First-principles data

TiWO5 [I4mm, tetragonal], at 6 GPa | PBE | atomic volume: 16.9 Å³/atom
ZnSnO2 [P4mm, tetragonal], at 2 GPa | LDA | atomic volume: 14.8 Å³/atom
Ti [Fm-3m, cubic] | PET-OMat-S (machine-learned potential) | atomic volume: 17.2 Å³/atom; vs experiment: Ti (P63/mmc): volume 17.66 Å³/atom (diffraction)
theta-Al2O3 | PET-MAD-S 1.6+D3(BJ) (machine-learned potential) | atomic volume: 9.3 Å³/atom; vs experiment: volume 9.37 Å³/atom (diffraction)
AlSe [I4/mcm, tetragonal] | r2SCAN | atomic volume: 23.8 Å³/atom
ordered Mg0.5Zn0.5GeO3 [R3, rhombohedral], at 6 GPa | rSCAN | atomic volume: 9.5 Å³/atom
ordered YScAl0.5In0.5N3 [P2/m, monoclinic], biaxially strained by -1.5% in the (001) plane | r2SCAN | atomic volume: 12.1 Å³/atom
TiNiSi4 [P2/c, monoclinic] | PBEsol | atomic volume: 13.1 Å³/atom
TaZn2 [Fd-3m, cubic] | revPBE | atomic volume: 15.2 Å³/atom
V4InC3 [P63/mmc, hexagonal], biaxially strained by +4.5% in the (0001) plane | PBE | atomic volume: 11.8 Å³/atom
YZrPt4 [F-43m], at 10 GPa | PBEsol | atomic volume: 16.9 Å³/atom
Pb2GaSbO6 [P4/mmm, tetragonal], biaxially strained by -2% in the (100) plane | PBEsol | atomic volume: 12.2 Å³/atom